Computed values

formula  symmetry  case  measured  method  remark  result
boron nitride  P6_3/mmc, hexagonal  -  volume = 9.04 Å³/atom (diffraction)  GFN1-xTB (tight binding)  -  volume 9.2 Å³ per atom
MgGeSi2O6  R3, rhombohedral  -  -  PBE+U  doubtful  average electron effective mass 1.15 m_0
ordered Mg0.5Zn0.5O  R3m, rhombohedral  under biaxial strain of -2% in the (10-10) plane  -  DFT-PBE  -  energy difference ΔE with respect to the unstrained lattice 6.045 meV/atom; avg. in-plane stress (+ = tension) -3.805 GPa
FeSb  P63/mmc  spins ferromagnetic  -  DFT-PBE  -  mean density of states in a window of roughly ±0.4 eV centred on EF 0.968 states/eV per atom; spin polarisation of the electronic states near the Fermi level -41.66 %; maximum spin magnetic moment on a single atom 1.376 μB
scheelite hafnium germanate  -  ε_[100] = -1.5%, uniaxial  -  PET-OMat-S (machine-learned potential)  -  energy difference ΔE with respect to the unstrained lattice 2.367 meV/atom; uniaxial normal stress (compression negative) -4.699 GPa
CsY2CAs  P4mm, tetragonal  under biaxial strain of -0.5% in the (001) plane  -  PET-MAD-S 1.6 (machine-learned potential)  -  volume 34.6 Å³ per atom
tungsten germanide (W5Ge3)  P6_3/mcm, hexagonal  -  -  SevenNet-0 (machine-learned potential)  -  volume 15.7 Å³ per atom
ZnI2O6  P21  +0.75% biaxial strain in the (001) plane  -  DFT-PBEsol  -  volume 14.4 Å³ per atom
Ti2CrSi6  C222  -  -  r²SCAN+rVV10  doubtful: it includes the strain energy of another functional's geometry  enthalpy of formation -0.41 eV per atom
δ-tungsten mononitride  P-6m2, hexagonal  -  bulk modulus = 342 GPa (powder, hydrostatic volume compression)  DFT-PBEsol  -  bulk elastic modulus 406 GPa
2H-tin disulfide  P-3m1, trigonal  -  band gap = 2.3 eV (hexagonal)  DFT-PBEsol  -  calculated band gap Eg 1.11 eV
lithium scandium tetrafluoride  R-3m, rhombohedral  -  -  DFT-r2SCAN  -  volume 11.0 Å³ per atom